Formula; Space group; Case; experiment; Functional; Remark; Result
cesium monosilicide (CsSi); I4_1/acd; (112) surface; -; band alignment in G0W0 (on r²SCAN's bands); -; "E_vac − E_VBM at the G0W0 level 2.78 eV; E_vac − E_CBM (G0W0, most stable face) 0.69 eV"
potassium metatitanate (K2TiO3); Cmcm; -; -; DFT-r2SCAN; -; compression modulus 62 GPa
Zn2SnO4; P4122; -; Zn2SnO4 (spinel, Fd-3m): density = 6.393 g/cm³ (X-ray density); r²SCAN+rVV10; -; "volumetric mass density 6.48 g/cm3; energy relative to competing phases 3 meV atom⁻¹; cohesive energy 4.39 eV atom⁻¹"
GeOsSe; Pmn2_1; -; -; DFT-r2SCAN; -; r2SCAN high-frequency relative permittivity 17.34
GaAlSbAs; I2_12_12_1; -; -; r²SCAN+rVV10; -; compression modulus 65 GPa
YIn7Ge7O24(CO4); P1; (10-1) surface; -; DFT-r2SCAN; -; surface energy 0.95 J m-2
(112) CuBeGePN4 surface; I-4; -; -; DFT-r2SCAN; may be polar; surface energy 2.03 J m-2
MgO; I4/m; -; -; r²SCAN+U; -; magnetic moment per atom 0.00 μ_B/atom
LiBeAl3Si33C36; Cm; -; -; DFT-HSE06; -; calculated E_gap 2.97 eV
Sc2Co3Ga; R-3m; (01-12) surface; -; DFT-r2SCAN; -; surface energy 1.97 J m-2
Ag16PbCd8Si7Se24S8; Cm; -; -; HSEsol; -; formation energy per atom -0.46 eV atom⁻¹
Sr2TiGeO6; P4/mmm; -; -; DFT-r2SCAN; -; effective static dielectric constant seen by a point charge 100.3
Na2AuAs; Cmcm; -; -; DFT-r2SCAN; -; compression modulus 34 GPa
Ni2V4MoO15; P-1; -; -; r²SCAN+U+rVV10; -; formation energy per atom -2.01 eV atom⁻¹
MgV2O3; Immm; -; -; DFT-HSE06; -; magnetic moment per atom 0.00 μ_B/atom
(230) ZnGaAlSiN4 surface; Pc; -; -; DFT-r2SCAN; -; surface energy 2.09 J m-2
CrSn3Ge3Te7; R3; (10-11) surface; -; DFT-r2SCAN; perhaps lowered by a distortion; surface energy 0.22 J m-2
In2Mo5O10; C2/m; -; -; DFT-r2SCAN; -; "volumetric mass density 7.38 g/cm3; energy relative to competing phases 161 meV atom⁻¹; cohesive energy 5.31 eV atom⁻¹; density of states at the Fermi energy 0.35 per eV per atom"
(01-12) NaGaSnP2 surface; R3m; -; -; r²SCAN+rVV10; may be polar; surface energy 0.69 J m-2
magnesium niobate (MgNb2O6); C2/m; -; MgNb2O6 (Pbcn): formation enthalpy = -2576 kJ/mol (powder, DSC heat of reaction of MgO with Nb2O5); DFT-PBEsol; -; formation energy per atom -2.73 eV atom⁻¹
Cr2GeO6; Cmmm; -; -; DFT-r2SCAN; -; average volume per atom 9.4 Å³/atom
NiTi11O24; Cmmm; -; -; r²SCAN+U; -; energy relative to competing phases 43 meV atom⁻¹
NaSr2Zr2Zn8; R3m; -; -; DFT-PBEsol; -; "volumetric mass density 5.18 g/cm3; energy relative to competing phases 43 meV atom⁻¹; density of states at the Fermi energy 0.50 per eV per atom"
KMgBi; P4/nmm; -; band gap = 0.02 eV (single crystal, 5.2 K, scanning tunnelling spectroscopy); HSE06 with spin-orbit coupling; -; calculated E_gap 0.37 eV
Li11Mg6Al15As4Se8S20; P-42m; -; -; r²SCAN, under hydrostatic pressure; -; bulk modulus under hydrostatic pressure 51 GPa
Ca2Pd3Ag14; R-3m; -; -; DFT-r2SCAN; -; "volumetric mass density 8.78 g/cm3; energy relative to competing phases 33 meV atom⁻¹; cohesive energy 3.14 eV atom⁻¹; density of states at the Fermi energy 0.29 per eV per atom"
CsCl-type RhBe; -; compare: elements; -; DFT (LDA); -; "LDA equilibrium volume 10.18 Å³/atom; LDA formation energy -0.616 eV atom⁻¹"
BeSiP2; Pna2_1; -; -; DFT-r2SCAN; -; "volumetric mass density 2.46 g/cm3; energy relative to competing phases 13 meV atom⁻¹; cohesive energy 4.25 eV atom⁻¹"
Ta3V7O25; P4/n; -; -; DFT-r2SCAN; -; "volumetric mass density 4.87 g/cm3; energy relative to competing phases 33 meV atom⁻¹; cohesive energy 6.30 eV atom⁻¹"
In7AlP8; F-43m; -; -; DFT-HSE06; -; calculated E_gap 1.66 eV
YHf2Au7; Pmmn; -; -; DFT-r2SCAN; -; formation energy per atom -0.64 eV atom⁻¹
LiY2CuSe4; P2/m; -; -; DD-r²SCANH with spin-orbit coupling; -; difference between the lowest direct and fundamental band gaps (E_dir − Eg) in DD-r2SCANH 0.30 eV